First-principles data

- epsilon-Ag3Sn (space group Pmmn), (100) surface, 4.8 Å film: PET-MAD-S 1.6 (machine-learned potential) surface energy per unit area 0.68 J m-2
- AlMoTi2 (space group P4/mmm), Va_Mo^×, 32-site supercell: DFT (r2SCAN) average outward movement of the atoms coordinating the defect site -0.024 Å, largest host-atom relaxation distance 0.114 Å
- lithium bromide (space group F-43m), Te_Br, 1-in-27 replacement: hybrid DFT (HSE06) calculated largest energy gap near the Fermi level 3.164 eV, calculated HOMO-LUMO gap 1.209 eV, total spin magnetic moment of the cell 1 Bohr magnetons, highest spin moment of any atom 0.552 Bohr magnetons; vs measured: undoped LiBr (Fm-3m): optical gap = 7.2 eV (lowest absorption peak)
- W10Nb4MoTa (space group Amm2): MS2 calculated E_g 0.00 eV
- tungsten diarsenide (space group C2/m), Pt_W, 16.7% Pt substitution: DFT-LDA DOS within ~0.4 eV of E_F 0.433 states/eV per atom
- (100)-oriented Al6NiCo5 surface (space group P2/m), 12.0 Å thick layer: r2SCAN+rVV10 work function 4.97 eV
- SrMg11Ni (space group C2/m), neutral Ni vacancy, 52-atom cell, from the pure elements: r2SCAN+rVV10 (remark: doubtful: it includes the strain energy of another functional's geometry) energy of formation 0.74 eV
- In4BSb5 (space group Cm), Va_Sb^× (next to 4 In), 30-atom host supercell, chemical potentials taken from the elemental phases: DFT (PBEsol) energy of formation 1.77 eV